According to HSE06@PBE, AlIn2PAs2 (Cm) has a theoretical smallest direct gap of 1.096 eV.
In experiments on bulk TaNO (P21/c), the smallest direct gap is 2.67 eV (powder, optical). At the PBE0@PBE level, the (001) surface of beta-TaNO (P21/c) (7.7 Å film) shows a theoretical smallest direct gap of 3.917 eV.
According to HSE06@PBE, a (100)-oriented AuRbO2 surface (Cmcm) (thickness t = 7.1 Å) has a theoretical smallest direct gap of 2.938 eV.
When bulk RbCl (rocksalt, Fm-3m) is measured, the band gap is 8.2 eV (80 K, direct, Γ15(3/2)-Γ1 interband threshold, optical absorption). At the HSE06@PBE level, a (001)-oriented B1 rubidium chloride surface (thickness t = 10.0 Å) shows a theoretical smallest direct gap of 5.992 eV.
Measurements on bulk CuInSe2 (chalcopyrite, I-42d) find a band gap of 1.02 eV (approximate). According to DFT-PBEsol, the (11-20) surface of CuInSe2 (R3m) (6.1 Å film) has a theoretical smallest direct gap of 0.281 eV.
At the DFT-HSE06 level, a (100)-oriented GeSi2 surface (I-4m2) (7.9-Å-thick slab passivated with hydrogen) shows a theoretical smallest direct gap of 1.933 eV.
At the HSE06@PBE level, the (11-20) surface of CsBrF6 (R-3) (11.9 Å film) shows a theoretical smallest direct gap of 5.177 eV.
As measured, bulk Ga0.5In0.5Sb (alloy, F-43m) has a band gap of 0.43 eV. At the DFT-PBEsol level, a (11-20)-oriented CuPt-ordered GaInSb2 surface (thickness t = 6.7 Å) (remark: doubtful: the gap is so narrow that the bands may be crossed or inverted) shows a theoretical smallest direct gap of 0.411 eV.